DFT results

AM05 run on O4RuTa (Cmmm) (remark: doubtful) finished: volume = 11 Å³/atom
PET-MAD-S 1.6 (machine-learned potential) run on NbRb3SeTe3 (R3m) finished: volume = 42 Å³/atom
r²SCAN run on InLuO8W2 (P-3m1) finished: volume = 19 Å³/atom
TM run on LiNbO3-type ZnPbO3 (R3c) (remark: doubtful: the cell isn't fully relaxed) finished: volume = 12 Å³/atom
optB88-vdW run on Bi2I2STe (P3m1) finished: volume = 36 Å³/atom
r²SCAN+D3(BJ) run on CdI2-type silicon disulfide, -0.5% uniaxial strain parallel to [11-20] finished: volume = 18 Å³/atom; vs expt.: unstrained SiS2 (I-42d): volume 21.34 Å³/atom (diffraction)
r²SCAN+SOC run on YScPdPt (Amm2) finished: volume = 20 Å³/atom
HSE run on CdNbNi2 (P4/mmm) finished: volume = 14 Å³/atom